At the PBEsol level, Ta on the Mo site (next to 6 Mo and 2 W) in ordered W$_{0.25}$Mo$_{0.75}$ in #71 (16.7% Ta doping) shows a mean density of states in a window of roughly ±0.4 eV centred on E$_F$ of 0.511 states/eV per atom. According to r2SCAN, the (10-10) surface of 4H-SiC in P63mc (8.0 Å film, hydrogen-capped) has a nucleus-to-nucleus film thickness excluding hydrogen atoms of 7.074 Å and a minimum interatomic distance excluding H atoms of 1.871 Å. At the PET-OMat-S (machine-learned potential) level, Sn on the In site (site 2 of 2) in ordered K$_{0.25}$Na$_{0.75}$In$_{0.5}$Al$_{0.5}$ in #115 (1 out of 8) shows a substitutional energy of -0.2 eV. At the PBEsol level, N on the O site (2-fold site) in VO$_2$ (vanadium dioxide) in #62 (1 out of 16) shows a total spin magnetic moment of the cell of 6.916 Bohr magnetons and a largest single-site spin moment (m$_{max}$) of 0.712 Bohr magnetons. According to PBEsol, the (11-20) surface of Sn2GeSi in R3m (4.3 Å film, hydrogen-capped) has a nucleus-to-nucleus film thickness excluding hydrogen atoms of 2.098 Å and a minimum interatomic distance excluding H atoms of 2.388 Å. At the PET-OMat-S (machine-learned potential) level, a substitutional Pb atom in body-centered tetragonal indium (1 out of 27) (remark: doubtful: it relaxed to a cell whose proportions differ from the given one's by over 8%) shows a substitutional energy of 0.1 eV. At the PBEsol level, Mg on the Bi site in a sheet of BiSbSeTe$_2$ (1 out of 4) shows an a of 4.203 Å, a b-axis length of 7.226 Å, a vertical distance between the top and bottom atoms of 7.070 Å, an average bond length at the dopant site (6 nearest neighbors) of 2.864 Å and a ΔA$_{atom}$/A$_{atom}$ of -1.173 %. According to PBEsol, ordered Sn$_{0.125}$Ge$_{0.125}$Si$_{0.75}$O$_2$ in #12 has a directionally averaged hole effective mass (harmonic mean) of 1.288 m₀ and an enthalpy of mixing ΔH$_{mix}$ from the C2/m end members GeSi$_3$O$_8$ and SnSi$_3$O$_8$ of 10.48 meV per atom. At the HSE06@PBE level, the zinc-blende aluminum nitride (110) surface (film 7.7 angstroms in thickness) shows a computed smallest direct gap of 4.030 eV. Measurements on AlN (F-43m) find a smallest direct gap of 5.93 eV (film, spectroscopic ellipsometry). According to PBEsol, the (110) surface plane of Mn (manganese) in #225 (film 8.7 angstroms in thickness) (remark: doubtful) has a computed E$_g$ of 0.0 eV. In the lab, bulk Mn (β, P4132) shows a band gap of 0 eV (metallic, no gap). According to PBE, O substituting for N (site 3 of 8) in Si5GeN8 in Pm (1 in 16) has an a of 7.851 Å, a b-axis length of 2.951 Å, a c-axis lattice parameter of 7.798 Å, an average bond length at the dopant site (3 nearest neighbors) of 1.878 Å and a ΔV/V (per-atom volumes) of 2.058 %. According to r2SCAN, the (010) surface plane of BiSeI (bismuth selenoiodide) in #62 (film 4.2 angstroms in thickness) has an ionisation energy of 6.3 eV. Experimentally, BiSeI (Pnma) has an ionisation energy of 6.3 eV (approximate, BiOI contamination on sample surface). According to PBEsol, CoNiB2 in Amm2 has a mean density of states in a window of roughly ±0.2 eV centred on E$_F$ of 0.509 states/eV per atom and an average Fermi velocity of 3.333 10⁵ m/s. At the PET-OMAD-S (machine-learned potential) level, the rock-salt magnesium sulfide (001) surface in #225 (film 7.8 angstroms in thickness) shows a surface energy per unit area of 0.5 J m⁻². According to PBE, a (010) film of Pd3P (about 7 Å thick, with Au for the outermost Pd) has a vacuum work function of 5.0 eV. At the PBE level, a neutral O vacancy (site 2 of 3) in ordered Ba$_{0.5}$Sr$_{0.5}$NbO$_3$ in #123 (cell size N$_{atoms}$ = 30) shows a mean density of states in a window of roughly ±0.4 eV centred on E$_F$ of 0.279 states/eV per atom.